At the r2SCAN level, CaZn5 (space group P6/mmm) shows an α_V/3 at room temperature of 21.0 10⁻⁶/K, a fully quasi-harmonic thermal expansion coefficient at room temperature of 24.0 10⁻⁶/K, an electronic contribution to the CTE of 0.1 10⁻⁶/K, an average Gruneisen parameter at room temperature of 1.89, a thermal pressure coefficient at room temperature of 4.4 MPa/K and a ΔV_ZP/V_static of 0.64 % of volume.
According to r2SCAN, rhombohedral zirconium oxide Zr3O (space group R-3c) has an α_V/3 at room temperature of 6.8 10⁻⁶/K, an average linear thermal expansion coefficient between 300 and 1000 K of 7.6 10⁻⁶/K, a fully quasi-harmonic thermal expansion coefficient at room temperature of 7.0 10⁻⁶/K, an electronic contribution to the CTE of 0.1 10⁻⁶/K, an average Gruneisen parameter at room temperature of 1.35 and a thermal pressure coefficient at room temperature of 2.8 MPa/K.
According to r2SCAN, MnPt (space group P4/mmm) has an α_V/3 at room temperature of 10.5 10⁻⁶/K, an average linear thermal expansion coefficient between 300 and 1000 K of 10.9 10⁻⁶/K, a fully quasi-harmonic thermal expansion coefficient at room temperature of 11.2 10⁻⁶/K, an electronic contribution to the CTE of 0.1 10⁻⁶/K, an average Gruneisen parameter at room temperature of 2.07 and a thermal pressure coefficient at room temperature of 5.5 MPa/K.
At the r2SCAN level, LaYO3 (space group Ibca) shows an α_V/3 at room temperature of 7.2 10⁻⁶/K, an average linear thermal expansion coefficient between 300 and 1000 K of 8.2 10⁻⁶/K, a fully quasi-harmonic thermal expansion coefficient at room temperature of 7.4 10⁻⁶/K, an average Gruneisen parameter at room temperature of 1.35, a thermal pressure coefficient at room temperature of 2.8 MPa/K and a ΔV_ZP/V_static of 0.57 % of volume. As measured, LaYO3 (Pnma) has a linear thermal expansion coefficient of 11.4 10⁻⁶/K (doped with 10 mol% Sr, moist air, dilatometry).
According to r2SCAN, Hf3Si2 (space group P4/mbm) has an α_V/3 at room temperature of 7.0 10⁻⁶/K, an average linear thermal expansion coefficient between 300 and 1000 K of 7.5 10⁻⁶/K, a fully quasi-harmonic thermal expansion coefficient at room temperature of 7.2 10⁻⁶/K, an average Gruneisen parameter at room temperature of 1.45, a thermal pressure coefficient at room temperature of 3.1 MPa/K and a ΔV_ZP/V_static of 0.34 % of volume.
At the r2SCAN level, double perovskite Sr2AlTaO6 (space group Fm-3m) shows an α_V/3 at room temperature of 7.5 10⁻⁶/K, an average linear thermal expansion coefficient between 300 and 1000 K of 8.9 10⁻⁶/K, a fully quasi-harmonic thermal expansion coefficient at room temperature of 7.8 10⁻⁶/K, an average Gruneisen parameter at room temperature of 1.54, a thermal pressure coefficient at room temperature of 4.2 MPa/K and a ΔV_ZP/V_static of 0.70 % of volume. Experimentally, it has a linear thermal expansion coefficient of 9.7 10⁻⁶/K (300 K).
At the r2SCAN level, EuIrSi3 (space group I4mm) shows an α_V/3 at room temperature of 9.8 10⁻⁶/K, an average linear thermal expansion coefficient between 300 and 1000 K of 10.6 10⁻⁶/K, a fully quasi-harmonic thermal expansion coefficient at room temperature of 10.3 10⁻⁶/K, an electronic contribution to the CTE of 0.1 10⁻⁶/K, an average Gruneisen parameter at room temperature of 1.62 and a thermal pressure coefficient at room temperature of 3.5 MPa/K.
At the r2SCAN level, monteponite (CdO) shows an α_V/3 at room temperature of 12.3 10⁻⁶/K, an average linear thermal expansion coefficient between 300 and 1000 K of 13.4 10⁻⁶/K, a fully quasi-harmonic thermal expansion coefficient at room temperature of 13.2 10⁻⁶/K, an average Gruneisen parameter at room temperature of 1.90, a thermal pressure coefficient at room temperature of 5.3 MPa/K and a ΔV_ZP/V_static of 0.70 % of volume. In the lab, CdO (Fm-3m) shows a linear thermal expansion coefficient of 14.33 10⁻⁶/K (305 to 1005 K).
According to r2SCAN, monoclinic Be2Si2As3P (space group C2) has an α_V/3 at room temperature of 5.1 10⁻⁶/K, an average linear thermal expansion coefficient between 300 and 1000 K of 6.6 10⁻⁶/K, a fully quasi-harmonic thermal expansion coefficient at room temperature of 5.2 10⁻⁶/K, an average Gruneisen parameter at room temperature of 0.73, a thermal pressure coefficient at room temperature of 1.3 MPa/K and a ΔV_ZP/V_static of 0.68 % of volume.
At the r2SCAN level, Ni2HfGa (space group Fm-3m) shows an α_V/3 at room temperature of 12.2 10⁻⁶/K, an average linear thermal expansion coefficient between 300 and 1000 K of 12.6 10⁻⁶/K, a fully quasi-harmonic thermal expansion coefficient at room temperature of 13.1 10⁻⁶/K, an electronic contribution to the CTE of 0.1 10⁻⁶/K, an average Gruneisen parameter at room temperature of 2.15 and a thermal pressure coefficient at room temperature of 6.3 MPa/K.
At the r2SCAN level, TiFeSb (space group F-43m) shows an α_V/3 at room temperature of 10.0 10⁻⁶/K, an average linear thermal expansion coefficient between 300 and 1000 K of 10.6 10⁻⁶/K, a fully quasi-harmonic thermal expansion coefficient at room temperature of 10.5 10⁻⁶/K, an average Gruneisen parameter at room temperature of 1.37, a thermal pressure coefficient at room temperature of 3.0 MPa/K and a ΔV_ZP/V_static of 0.45 % of volume.
At the r2SCAN+rVV10 level, trigonal Cd3Te2S (space group P3m1) shows an α_V/3 at room temperature of 4.1 10⁻⁶/K, an average linear thermal expansion coefficient between 300 and 1000 K of 4.4 10⁻⁶/K, a fully quasi-harmonic thermal expansion coefficient at room temperature of 4.3 10⁻⁶/K, an average Gruneisen parameter at room temperature of 0.44, a thermal pressure coefficient at room temperature of 0.57 MPa/K and a ΔV_ZP/V_static of 0.32 % of volume.
According to r2SCAN+rVV10, CdI2-type ZrTe2 has an α_V/3 at room temperature of 15.7 10⁻⁶/K, a fully quasi-harmonic thermal expansion coefficient at room temperature of 17.7 10⁻⁶/K, an electronic contribution to the CTE of -0.3 10⁻⁶/K, an average Gruneisen parameter at room temperature of 0.90, a thermal pressure coefficient at room temperature of 1.2 MPa/K and a ΔV_ZP/V_static of 0.36 % of volume.
According to r2SCAN, cubic yttrium scandium oxide YSc3O6 (space group Ia-3) has an α_V/3 at room temperature of 7.1 10⁻⁶/K, an average linear thermal expansion coefficient between 300 and 1000 K of 8.5 10⁻⁶/K, a fully quasi-harmonic thermal expansion coefficient at room temperature of 7.3 10⁻⁶/K, an average Gruneisen parameter at room temperature of 1.43, a thermal pressure coefficient at room temperature of 3.6 MPa/K and a ΔV_ZP/V_static of 0.73 % of volume.
According to r2SCAN, C49 HfSi2 (space group Cmcm) has an α_V/3 at room temperature of 8.7 10⁻⁶/K, an average linear thermal expansion coefficient between 300 and 1000 K of 9.5 10⁻⁶/K, a fully quasi-harmonic thermal expansion coefficient at room temperature of 9.0 10⁻⁶/K, an electronic contribution to the CTE of 0.1 10⁻⁶/K, an average Gruneisen parameter at room temperature of 1.49 and a thermal pressure coefficient at room temperature of 3.4 MPa/K. When HfSi2 (Cmcm) is measured, the linear thermal expansion coefficient is 8.6 10⁻⁶/K (298 K).
At the r2SCAN level, TiGeSi (space group C2/c) shows an α_V/3 at room temperature of 11.2 10⁻⁶/K, an average linear thermal expansion coefficient between 300 and 1000 K of 12.1 10⁻⁶/K, a fully quasi-harmonic thermal expansion coefficient at room temperature of 11.8 10⁻⁶/K, an electronic contribution to the CTE of 0.1 10⁻⁶/K, an average Gruneisen parameter at room temperature of 1.72 and a thermal pressure coefficient at room temperature of 4.3 MPa/K.
According to r2SCAN+U, La7Mo7O30 (space group R-3) has an α_V/3 at room temperature of 8.2 10⁻⁶/K, an average linear thermal expansion coefficient between 300 and 1000 K of 9.1 10⁻⁶/K, a fully quasi-harmonic thermal expansion coefficient at room temperature of 8.5 10⁻⁶/K, an average Gruneisen parameter at room temperature of 1.13, a thermal pressure coefficient at room temperature of 2.7 MPa/K and a ΔV_ZP/V_static of 0.52 % of volume.
At the r2SCAN level, Mg3Ni20P6 (space group Fm-3m) shows an α_V/3 at room temperature of 11.3 10⁻⁶/K, an average linear thermal expansion coefficient between 300 and 1000 K of 12.4 10⁻⁶/K, a fully quasi-harmonic thermal expansion coefficient at room temperature of 12.0 10⁻⁶/K, an electronic contribution to the CTE of 0.2 10⁻⁶/K, an average Gruneisen parameter at room temperature of 1.92 and a thermal pressure coefficient at room temperature of 6.2 MPa/K.
At the r2SCAN level, orthorhombic strontium zinc oxide SrZnO2 (space group Pnma) shows an α_V/3 at room temperature of 11.3 10⁻⁶/K, an average linear thermal expansion coefficient between 300 and 1000 K of 12.6 10⁻⁶/K, a fully quasi-harmonic thermal expansion coefficient at room temperature of 11.8 10⁻⁶/K, an average Gruneisen parameter at room temperature of 1.35, a thermal pressure coefficient at room temperature of 3.4 MPa/K and a ΔV_ZP/V_static of 0.74 % of volume.
At the r2SCAN level, Ni3Sn-type Mn3Sn shows an α_V/3 at room temperature of 16.5 10⁻⁶/K, an average linear thermal expansion coefficient between 300 and 1000 K of 17.0 10⁻⁶/K, a fully quasi-harmonic thermal expansion coefficient at room temperature of 17.8 10⁻⁶/K, an average Gruneisen parameter at room temperature of 1.52, a thermal pressure coefficient at room temperature of 3.7 MPa/K and a ΔV_ZP/V_static of 0.58 % of volume.
According to r2SCAN+rVV10, cubic ordered Mg0.75Cd0.25Te (space group P-43m) has an α_V/3 at room temperature of 4.8 10⁻⁶/K, an average linear thermal expansion coefficient between 300 and 1000 K of 5.4 10⁻⁶/K, a fully quasi-harmonic thermal expansion coefficient at room temperature of 5.0 10⁻⁶/K, an average Gruneisen parameter at room temperature of 0.49, a thermal pressure coefficient at room temperature of 0.57 MPa/K and a ΔV_ZP/V_static of 0.39 % of volume.
At the r2SCAN level, orthorhombic ordered Sn0.25Ge0.75O2 (space group Immm) shows an α_V/3 at room temperature of 5.8 10⁻⁶/K, an average linear thermal expansion coefficient between 300 and 1000 K of 7.4 10⁻⁶/K, a fully quasi-harmonic thermal expansion coefficient at room temperature of 6.0 10⁻⁶/K, an average Gruneisen parameter at room temperature of 1.32, a thermal pressure coefficient at room temperature of 3.8 MPa/K and a ΔV_ZP/V_static of 0.76 % of volume.
At the r2SCAN level, orthorhombic SrSi2B2O8 (space group Pnma) shows an α_V/3 at room temperature of 4.6 10⁻⁶/K, an average linear thermal expansion coefficient between 300 and 1000 K of 6.3 10⁻⁶/K, a fully quasi-harmonic thermal expansion coefficient at room temperature of 4.7 10⁻⁶/K, an average Gruneisen parameter at room temperature of 0.60, a thermal pressure coefficient at room temperature of 1.3 MPa/K and a ΔV_ZP/V_static of 0.86 % of volume.
According to r2SCAN, triclinic barium titanium oxide BaTi6O13 (space group P-1) has an α_V/3 at room temperature of 9.1 10⁻⁶/K, an average linear thermal expansion coefficient between 300 and 1000 K of 10.4 10⁻⁶/K, a fully quasi-harmonic thermal expansion coefficient at room temperature of 9.6 10⁻⁶/K, an average Gruneisen parameter at room temperature of 1.34, a thermal pressure coefficient at room temperature of 3.6 MPa/K and a ΔV_ZP/V_static of 0.69 % of volume.